Computed values

- RbTlSnF₆ [P3m1]: GGA-PBEsol heat of formation -2.52 eV atom⁻¹
- HfNbTi₂O₈ [Cm]: GGA-PBEsol heat of formation -3.10 eV atom⁻¹
- Ga₄O₄TeSe [Cmmm]: GGA-PBEsol heat of formation -0.97 eV atom⁻¹
- Ag₃Co₃Sn₂ [R3m], spins ferromagnetic: GGA-PBEsol (remark: doubtful: it includes the strain energy of another functional's geometry) heat of formation 0.25 eV atom⁻¹
- M'-YTaO₄ [P2/c], started as P2/c: SevenNet-l3i5+D3(BJ) (machine-learned potential) heat of formation -3.31 eV atom⁻¹ [observed: formation enthalpy -2067 kJ/mol (M' monoclinic, powder, 298 K, oxide melt solution calorimetry with literature oxide enthalpies)]
- PtCo₃SiS₂ [R3̄m]: PET-OMat-S (machine-learned potential) heat of formation -0.09 eV atom⁻¹
- Ba3Sn2 [P43212]: PET-OMAD-S (machine-learned potential) heat of formation -0.68 eV atom⁻¹
- GeBi₂Te₄ [I4̄m2]: RPBE (remark: doubtful: it includes the strain energy of another functional's geometry) heat of formation -0.01 eV atom⁻¹ [observed: GeBi2Te4 (R-3m): formation enthalpy -114 kJ/mol]